Simulation summary

At the DFT (PBEsol) level, neutral V_Mg in Mg-Hf compound MgHf [R-3m] (32-atom cell) shows a density of states within about 0.4 eV of the Fermi level of 0.826 states/eV per atom.
Experiment gives Ag (P63/mmc) a volume of 18.04 Å³/atom (diffraction). According to SCC-DFTB (tight binding), 4H hexagonal elemental silver has a volume of 19 Å³/atom.
According to DFT (PBEsol), the (001) surface of GeTi2O6 [C2] (5.9 Å film) has a calculated band gap of 3.4 eV.
At the rSCAN level, SnTiCaSrO6 [Pmmm] (remark: doubtful: it includes the strain energy of another functional's geometry) shows an energy of mixing from Sr2TiSnO6 and Ca2TiSnO6 in the P4/mmm structure of 1.159 meV/atom.
At the PBEsol+D3(BJ) level, Hg_Al in AlInGa2O6 (aluminum indium gallium oxide) [R3] (1 in 4) shows a net spin moment of the cell of 1 μB and a largest spin moment on one atom of 0.168 μB.
At the PET-OMat-S (machine-learned potential) level, AgNa3Sb4Se7S [Cm] shows a volume of 26 Å³/atom.
According to DFT (PBEsol), the (11-20) surface plane of HgCdSTe [R3m] (8.7 Å film) has an electron affinity of 4.5 eV.
According to HSEsol, H4MnO2BrCl [Cm] (remark: not the ground state; doubtful: it includes the strain energy of another functional's geometry) has an energy of mixing from H4MnO2Cl2 and H4MnO2Br2 in the C2/m structure of 2.942 meV/atom.
At the HSE06 hybrid DFT level, Bi_Zn (site 3 of 3) in ordered Mg0.4Zn0.6Te [Cm] (1 in 9) shows a net spin moment of the cell of 1 μB and a largest spin moment on one atom of 0.227 μB.
At the BLYP level, the (0001) surface of InCu3O2 [R-3m] (13.0 Å film) shows an ionization potential of 4.1 eV.
According to DFT-LDA, the (11-20) surface plane of Si2CGe [R3m] (5.2 Å film) has a work function of 4.9 eV.
Experiment gives LaCrGe3 (P63/mmc) an ordered moment of 1.25 μB (hexagonal BaNiO3-type, for Cr). According to r2SCAN meta-GGA, LaCrGe3 [P63/mmc] has a density of states within about 0.4 eV of the Fermi level of 0.420 states/eV per atom, a spin polarisation near the Fermi level of 8.69 % and a largest spin moment on one atom of 2.152 μB.
According to r2SCAN meta-GGA, the (100) surface plane of Ag-Ni-In compound AgNiIn [I4mm] (7.9 Å film) has a surface energy of 1.2 J/m2.
At the DFT (PBEsol) level, the (100) surface of Fe2InSb [P21] (5.0 Å film) shows a density of states within about 0.2 eV of the Fermi level of 0.884 states/eV per atom, a spin polarisation near the Fermi level of -60.23 % and a largest spin moment on one atom of 2.372 μB.
In experiments on CdSe (wurtzite, P63mc), the ionisation energy is 6.62 eV (photothreshold). At the RPBE level, the (10-10) surface plane of hexagonal cadmium selenide (11.2 Å film) shows an ionization potential of 5.6 eV.
According to WC, Fe3NiP2 (iron nickel phosphide) [Pmn2_1] has a magnetic moment of 0.6 μB/atom.
At the PET-OMat-S (machine-learned potential) level, neutral V_Ga in a sheet of gallium germanium telluride (GaGeTe) (24-atom cell, from the pure elements) shows a formation energy of 1.9 eV.
According to r2SCAN+D3(BJ), the (010) surface of In2GaAsP2 [Cc] (6.2 Å film) has a calculated smallest direct gap of 1.154 eV.
At the DFT (PBEsol) level, neutral V_Si in ordered Ge0.5Si0.5O2 [P-42_1m] (24-atom cell) shows a mean outward shift of the defect site's first shell of neighbours of 0.105 Å and a largest shift of a host atom of 0.140 Å.
According to r2SCAN meta-GGA, an isolated sheet of AgP2BiS6 (remark: doubtful) has an electron affinity of 4.1 eV.
According to DFT (PBE), neutral C_i in Be-Re-Ga compound Be4ReGa [F-43m] (24-atom cell, from the pure elements) (remark: doubtful: it includes the strain energy of another functional's geometry) has a formation energy of 1.5 eV.
According to r2SCAN+D3(BJ)+SOC, the (100) surface of epsilon-Ag3Sn [Pmmn] (4.9 Å film) has a density of states within about 0.2 eV of the Fermi level of 0.496 states/eV per atom.
According to DFT (PBEsol), the (100) surface plane of GeSc2Te4 [I-4m2] (8.9 Å film) (remark: doubtful: it includes the strain energy of another functional's geometry) has a surface energy of 0.4 J/m2.
At the PET-MAD-S 1.6 (machine-learned potential) level, the (100) surface plane of delta-Ni3Nb (6.3 Å film) shows a surface energy of 2.4 J/m2.
At the DFT (PBE) level, the (10-10) surface plane of Mg5Ge (magnesium germanide) [R32] (7.8 Å film) shows a density of states within about 0.2 eV of the Fermi level of 0.425 states/eV per atom.
At the DFT (PBE) level, the (100) surface plane of tetragonal Ba-122 (4.0 Å film) (remark: doubtful) shows an ionization potential of 4.4 eV.
At the DFT (PBE) level, LiFeF4 [Cmmm] (remark: not the ground state) shows a lattice constant a of 6.468 Å, a lattice constant b of 6.888 Å, a lattice constant c of 3.078 Å, a density of 3.361 g/cm³, a mean distance to the nearest neighbour of 1.961 Å and a shortest distance between two atoms of 1.897 Å.
At the HSE06@PBE level, the (001) surface of KSbSe2 [P2/c] (12.5 Å film) shows an electron affinity of 3.5 eV.
At the MACE-MPA-0+D3(BJ) (machine-learned potential) level, In2SbP [P-4m2] shows a bulk modulus of 54 GPa.
At the PET-OMat-S (machine-learned potential) level, a neutral Ir vacancy in IrCu [R-3m] (32-atom cell, Cu-rich) shows a formation energy of 1.9 eV.
At the PBE+U level, Ni4SiGeO8 [F-43m] (remark: doubtful: it includes the strain energy of another functional's geometry) shows an energy of mixing from Ni2GeO4 and Ni2SiO4 in the Fd-3m structure of 4.012 meV/atom.
According to PET-OMat-S (machine-learned potential), Zr2Co2BiSb (zirconium cobalt bismuth antimonide) [P-4m2] has an energy of mixing from ZrCoBi and ZrCoSb in the F-43m structure of 5.051 meV/atom.